MnRhP (Pnma, no. 62) / PET-OMat-S (machine-learned potential) / lowest optical phonon frequency at Γ (imaginary shown as negative) 87.41 1/cm
Al7P5Sb2 (Cm, no. 8), substitutional Ru on the Al site (site 1 of 7), 1 in 21 / DFT (LDA) (remark: doubtful: the moment doesn't fit the electron count, so bands are partly filled on this k-mesh) / total magnetization of the cell 1.231 μB / largest local magnetic moment (spin contribution) 0.559 μB
Sc4TaS2 (Cmcm, no. 63) / DFT-HSE06 / atomic volume 20.3 Å³ per atom
La2AuCu (Pmn21), (100) surface, 9.3 Å film / DFT-r2SCAN / surface energy σ 0.97 J/m^2
Ni2BiSbP2 (P21, no. 4) / PET-OMat-S (machine-learned potential) / bulk modulus B 104 GPa
LaRhGa3 (I4mm, no. 107) / DFT-r2SCAN / E_form -0.77 eV per atom
ScZrBi (I4/mmm, no. 139), neutral Bi vacancy, 30-atom cell / BEEF-vdW / average DOS within approximately ±0.4 eV of the Fermi level 1.093 states/eV per atom
Mg3Ga (Pm-3m) / PET-MAD-S 1.6 (machine-learned potential) / atomic volume 20.0 Å³ per atom
Y2Fe3Al (P63/mmc, no. 194), neutral Al vacancy, 36-atom cell / PBEsol+DMFT / maximum dynamically screened moment of a d shell in the paramagnetic state 1.415 μB / largest instantaneous d-electron local moment 2.188 μB
Ag2HgGeSe2Te2 (Fmm2, no. 42), (110)-oriented surface, 6.1 Å film / DFT-r2SCAN (remark: doubtful: the cells may differ in a second way, such as a distortion that only some of them made, so their differences needn't come from the stated change) / ionisation energy 5.57 eV
MnV2ZrO6 (R3, no. 146), neutral H interstitial, 40-atom cell / DFT-HSE06 / calculated energy gap between occupied and unoccupied states 0.904 eV / total magnetization of the cell 3 μB / largest local magnetic moment (spin contribution) 4.330 μB
HfTiV8Si6 (C2), neutral Si vacancy (10-fold site), 32-atom cell, from the pure elements / PET-MAD-S 1.6 (machine-learned potential) / formation energy 3.24 eV
uranium diarsenide (P4/nmm, no. 129), (100)-oriented surface, 5.9 Å film / DFT-PBEsol / magnetization M 0.46 μB per atom
ScUCu4Si4 (Imma, no. 74) / PET-OMat-S (machine-learned potential) / E_form -0.33 eV per atom
Sc3Rh (Pnma, no. 62) / r²SCAN+rVV10 / average DOS within approximately ±0.4 eV of the Fermi level 0.897 states/eV per atom
BaNi2SnSb (P4/nmm, no. 129), (100)-oriented surface, 6.8 Å film / DFT-PBEsol / WF 3.50 eV
1T-NbSe2 (P-3m1) / r²SCAN+rVV10 / atomic volume 22.1 Å³ per atom; vs experiment: NbSe2 (P-6m2): volume = 21.56 Å³/atom (diffraction)
PtRu2NiGe4 (Pm, no. 6), substitutional Au on the Ru site (site 1 of 2), 12.5% Au / AM05 (remark: doubtful: the moment doesn't fit the electron count, so bands are partly filled on this k-mesh) / total magnetization of the cell 0.728 μB / largest local magnetic moment (spin contribution) 0.185 μB
LaY2In6 (P6/mmm, no. 191), (10-10)-oriented surface, 22.1 Å film / DFT-HSE06 / calculated band gap E_g 0.00 eV
L12 TaCo3 (Pm-3m, no. 221), substitutional W on the Ta site, 1 in 8 / SG4 / energy of substitution 0.58 eV
CaMgAu2 (R-3m, no. 166), (11-20)-oriented surface, 9.3 Å film / DFT (LDA) / WF 3.94 eV
Sn5Ge5Si2 (P3m1, no. 156), substitutional Al on the Ge site (site 1 of 5), 1 in 15 / DFT-r2SCAN (remark: doubtful) / energy of substitution 0.28 eV
ordered YAs0.75Sb0.25 (Cmmm, no. 65) / DFT-r2SCAN / a 8.391 Å / unit cell dimension b 11.85 Å / lattice parameter c 4.181 Å / ρ_calc 5.609 g/cm³ / average nearest-neighbor distance 2.931 Å / mean bond length at the As site for 6-fold coordination 2.941 Å
Pd4Ni5 (I4/mmm, no. 139), (110)-oriented surface, 11.0 Å film / PET-OMat-S (machine-learned potential) / surface energy σ 1.62 J/m^2